DFT results

Cu2CdSnS2Se2 (space group Fmm2) | DFT (PBEsol) | volume: 22.3 Å³/atom
V6RuCo (space group Pm-3, cubic) | r2SCAN meta-GGA | volume: 12.9 Å³/atom
TiPd3 (space group I4/mmm, tetragonal) | OFR2 | volume: 14.6 Å³/atom; vs experiment: TiPd3 (Pm-3m): volume 13.94 Å³/atom (diffraction)
Mg2SSe (space group I-42d, tetragonal) | TPSS | volume: 24.8 Å³/atom